Simulation summary

Q: What does r2SCAN+U+rVV10 give for rhombohedral LiMnPO4·6H2O (space group R3)?
A: The site magnetic moment (max.) is 4.26 μ_B, the magnetization is 0.00 T and the magnetic energy difference ΔE = E_other − EFM (lowest-energy other order) is -1 meV per magnetic atom.

Task: estimate the DFT (PBE) result for tetragonal BaLi2Se4Sn (space group I-42m).
Answer: net magnetic moment μ 0.0 μB per atom

Q: What does a learned potential, on a structure that the potential relaxed and DFT didn't give for Fe2HfN3 (space group P3m1)?
A: The equilibrium volume V0 from ML force field relaxation only (no DFT relaxation) is 12.75 Å³ per atom, the formation energy from a machine-learning potential on its own relaxed structure without DFT relaxation is -0.483 eV per atom and the energy relative to competing phases from a machine-learning potential, on a geometry optimized with the potential but not with DFT is 234 meV/atom.

Task: estimate the HSE06 hybrid DFT result for tetragonal Hg2O4Si (space group P4_2/n).
Answer: mean atomic volume 21 Å³ per atom

Task: estimate the r2SCAN meta-GGA result for orthorhombic CoGa2Mn5 (space group Pmn2_1).
Answer: theoretical density 7.14 g/cm³, cohesive energy 3.51 eV per atom and total DOS at the Fermi energy 0.38 per eV per atom

Q: What does r2SCAN meta-GGA give for monoclinic Ca3Lu4O11Sr2 (space group C2/m)?
A: The E_form is -3.5 eV per atom.

Q: What does DFT (PBE) give for rhombohedral Mg3Nd (space group R-3m)?
A: The E_form is -0.1 eV per atom.

Task: estimate the r2SCAN meta-GGA result for wolframite-type magnesium tungstate.
Answer: K0 150 GPa
Experiment gives it a bulk modulus of 160 GPa (wolframite, powder, high-pressure x-ray diffraction).

Q: What does HSE06 hybrid DFT give for VO(PO4) (space group P4/n)?
A: The calculated Eg (direct) is 3.70 eV.

Q: What does r2SCAN+rVV10 give for orthorhombic Al3F11Na2 (space group Cmcm)?
A: The calculated energy gap is 7.3 eV.

Task: estimate the r2SCAN+U result for tetragonal CsF4Ni (space group I4_1/a).
Answer: site magnetic moment (max.) 2.10 μ_B, magnetization 0.28 T and magnetic energy difference ΔE = E_other − EFM (lowest-energy other order) 0.0 meV per magnetic atom

Task: estimate the HSE06 hybrid DFT result for triclinic Hg2NiPdS4 (space group P-1).
Answer: calculated Eg (direct) 2.07 eV